Computed values

crystal; symmetry; case; functional; remark; result; observed
Ag2In; P63/mmc, #194; -; PBEsol; -; ΔHf -0.03 eV atom⁻¹; -
Sn2CSe6; C222, #21; -; PBE; -; "unit cell dimension a 6.601 Å; lattice parameter b 13.08 Å; unit-cell parameter c 7.314 Å; crystallographic density Dx 3.803 g cm⁻³; average nearest-neighbor distance 2.270 Å; shortest C–X distance (X in the first shell) 2.010 Å"; -
LiMnO2; Pmmn; -; PBEsol; -; net magnetic moment μ 0.00 μB per atom; -
TaWC2; R-3m, #166; biaxially strained by -1.5% in the (10-10) plane; PBE; -; "unit cell dimension a 3.151 Å; unit-cell parameter c 15.08 Å; crystallographic density Dx 15.15 g cm⁻³; average nearest-neighbor distance 2.190 Å; shortest W–X distance (X in the first shell) 2.185 Å; maximum first-shell bond length around tungsten 2.202 Å"; -
ZnPt2In3; R3m; -; PET-OMat-S (machine-learned potential); -; softest optical mode frequency at q = 0 (negative if unstable) 41.93 cm⁻¹; -
MgZn2O3; P-3m1; -; LDA; -; calculated energy gap 1.79 eV; MgZn2O3 (alloy, P63mc): band gap = 3.99 eV (film, optical transmission)
wüstite (FeO); -; initialized in the I4/mmm phase; SCAN; -; "electronic DOS in a window of about ±0.2 eV centered on the Fermi energy 0.580 states/eV per atom; ⟨vF⟩ 3.352 10⁵ m/s; spin polarization P close to the Fermi level -99.92 %; maximum local spin moment 3.678 Bohr magnetons"; ordered moment = 4.03 μB (for Fe, for the composition Fe₀.₉₉O, at 8 K, by neutron diffraction, on a powder)
SrCaHfAlO6; F-43m, #216; biaxially strained by -3% in the (001) plane; optB88-vdW; -; electronic DOS in a window of about ±0.2 eV centered on the Fermi energy 0.426 states/eV per atom; -
Ca2BiTaO6; P4/mmm; -; PBE; -; electronic DOS in a window of about ±0.2 eV centered on the Fermi energy 0.104 states/eV per atom; -
rock-salt ErSb; Fm-3m; -2% biaxial strain in the (111) plane; PBE; -; calculated energy gap 0.00 eV; -
ZnHgTe2; P-4m2, #115; +1.5% biaxial strain in (001), no Poisson relaxation; WC; -; "ΔE vs. the undeformed cell 3.587 meV/atom; average in-plane normal stress (+ tensile, − compressive) 1.402 GPa"; -
Se; P3121, #152; ε = +2% along [11-20], all other strain components zero; LDA; doubtful: the gap is so narrow that the bands may be inverted; electron effective mass m* 0.07 m0; -
Ti2CSn MAX phase; P63/mmc, #194; -; PBE; -; atomic volume 15.1 Å3/atom; -
SnSi7; P-43m, #215; biaxially strained by +1% in the (001) plane; LDA; without LO-TO splitting; highest-frequency Γ mode without LO–TO splitting 480 cm⁻¹; -
MoVS4; P-3m1; -0.5% uniaxial strain along [1-100]; PBE; -; calculated energy gap 0.00 eV; -
Ca2Sb; I4/mmm, #139; -; PET-OMAD-S (machine-learned potential); -; atomic volume 30.4 Å3/atom; Ca2Sb (I4mm): volume = 30.04 Å³/atom (diffraction)